Simulation summary

Task: estimate the LDA result for Bi<sub>4</sub>S<sub>3</sub>Te<sub>3</sub> (#8).
Answer: mean electron effective mass 0.23 m_e

Task: estimate the PBEsol result for Ag5Ga3 (C2/m).
Answer: formation energy -0.03 eV/atom

Task: estimate the MS2 result for CsGeO6I (P312).
Answer: calculated band gap 3.36 eV

Q: What does PBEsol give for Ca<sub>2</sub>LuAu<sub>7</sub>P<sub>3</sub> (#119) (remark: without LO-TO splitting)?
A: The highest zone-center phonon frequency is 337 cm-1.

When MnSe (P63mc) is measured, the volume is 24.70 Å³/atom (diffraction).
Task: estimate the PBEsol result for MnSe (#166).
Answer: volume 18.6 Å³/atom

Q: What does HSE06 give for Cd<sub>2</sub>Ge<sub>2</sub>Sb<sub>3</sub>P (#5)?
A: The calculated band gap is 0.36 eV.

Q: What does MACE-MPA-0 (machine-learned potential) give for Ti<sub>4</sub>TaAl<sub>5</sub> (#123) (biaxial ε<sub>∥</sub> = -0.8%, (001) plane)?
A: The energy relative to the unstrained cell is 1.244 meV/atom and the mean in-plane stress, positive in tension is -1.552 GPa.

Q: What does PET-OMat-S+D3(BJ) (machine-learned potential) give for CaSnS<sub>2</sub> (#227)?
A: The volume is 23.7 Å³/atom.

Q: What does vdW-DF2 give for PbC<sub>2</sub>O<sub>4</sub> (#15) (+1.6% equibiaxial strain in (010), other strain components zero) (remark: doubtful)?
A: The mean electron effective mass is 3.26 m_e.

Q: What does PBEsol give for La<sub>2</sub>Ni<sub>2</sub>Au (#65)?
A: The volume is 20.6 Å³/atom.

Experimentally, unstrained Cr3Ge (cubic, Pm-3n) has a density of 7.68 g/cm³.
Task: estimate the PBEsol result for Cr<sub>3</sub>Ge (#225) (biaxial ε<sub>∥</sub> = -1%, (111) plane).
Answer: lattice constant a 5.731 Å, density 8.068 g/cm³, mean distance to the nearest neighbour 2.471 Å, shortest distance from Ge to its first shell of neighbours 2.474 Å, longest distance from Ge to its first shell of neighbours 2.503 Å and strain normal to the (111) plane 0.717 %

Task: estimate the PBEsol result for Ni3Cu3Sn2 (Pmmm).
Answer: bulk modulus 163 GPa

Task: estimate the PET-MAD-S 1.6 (machine-learned potential) result for ScInB2N4 (P4/mmm) (remark: without LO-TO splitting).
Answer: highest zone-center phonon frequency 742 cm-1

Task: estimate the r2SCAN result for In2GaAl2Sb5 (I-4m2).
Answer: bulk modulus 50 GPa

Q: What does PBE0 give for Na<sub>2</sub>PbBr<sub>4</sub> (#12)?
A: The calculated band gap is 4.41 eV.

Experiment gives Cu3Sn (Cmcm) a band gap of 0 eV (metallic, no gap).
Q: What does OFR2 give for epsilon-Cu<sub>3</sub>Sn (#59)?
A: The calculated band gap is 0.00 eV.

Q: What does PBEsol give for Cs<sub>3</sub>Rb<sub>3</sub>Bi<sub>2</sub> (#156)?
A: The calculated band gap is 0.00 eV.

Q: What does PBEsol give for Fe<sub>4</sub>Co<sub>5</sub> (#139)?
A: The net magnetic moment is 2.11 μB/atom.

Task: estimate the r2SCAN result for SnSeO<sub>5</sub> (#15) (under 6 GPa pressure).
Answer: lattice constant a 6.742 Å, lattice constant b 8.450 Å, lattice constant c 7.013 Å, density 5.008 g/cm³, mean distance to the nearest neighbour 1.725 Å and shortest distance from Sn to its first shell of neighbours 1.920 Å

Q: What does r²SCAN+D3(BJ) give for CCl<sub>3</sub>F<sub>3</sub>Sn (#12)?
A: The volume is 23.6 Å³/atom.

Q: What does TPSS give for W<sub>2</sub>FeB<sub>2</sub> (#127) (+1% [001] uniaxial strain)?
A: The volume is 10.5 Å³/atom.

In experiments on SiO2 (P212121), the volume is 15.57 Å³/atom (diffraction).
Q: What does non-SCC DFTB (tight binding) give for SiO<sub>2</sub> (#19)?
A: The volume is 13.5 Å³/atom.

Task: estimate the r²SCAN+rVV10 result for TaW3Se8 (Imm2) (+1.5% uniaxial strain along [100], other dimensions held).
Answer: density of states within about 0.4 eV of the Fermi level 0.250 states/eV per atom

Q: What does r2SCAN give for MoReS<sub>2</sub>Te<sub>2</sub> (#44) (biaxial ε<sub>∥</sub> = +0.8%, (001) plane)?
A: The volume is 22.3 Å³/atom.

Task: estimate the r2SCAN result for TaW<sub>3</sub>Cu<sub>2</sub> (#65) (-3% [010] uniaxial strain).
Answer: volume 14.8 Å³/atom

Task: estimate the r2SCAN result for NbWGaC (#6).
Answer: volume 13.7 Å³/atom

Task: estimate the PBEsol+SOC result for Hf2FeN (R-3m).
Answer: density of states within about 0.2 eV of the Fermi level 0.505 states/eV per atom, largest spin moment on one atom 1.376 μB and largest orbital moment on one atom, in size 0.062 μB

Q: What does PBEsol give for Ag<sub>2</sub>CdGeTe<sub>3</sub>Se (#8) (remark: without LO-TO splitting)?
A: The highest zone-center phonon frequency is 235 cm-1.

Q: What does RPA@r²SCAN give for TaPtSi (#62)?
A: The formation energy is -0.71 eV/atom.

Task: estimate the PBEsol result for Ag<sub>4</sub>CuCl<sub>5</sub> (#160) (biaxial ε<sub>∥</sub> = +2.4%, (0001) plane).
Answer: calculated band gap 0.29 eV

Task: estimate the HSE12 result for NaLi2AcP2 (P-3m1) (+0.8% uniaxial strain along [0001]).
Answer: calculated band gap 1.69 eV

Q: What does HSEsol give for La<sub>2</sub>InO<sub>2</sub> (#139) (biaxial ε<sub>∥</sub> = +1.6%, (001) plane)?
A: The calculated band gap is 0.00 eV.